Simulation summary

NiAg₂Sr₂O₂Se₂ (#139) by r2SCAN meta-GGA -> theoretical E_gap 0.7 eV
Te₃SeO₈ (#2) by r2SCAN+rVV10 -> V/N 15 Å3/atom [measured: volume 14.64 Å³/atom (diffraction)]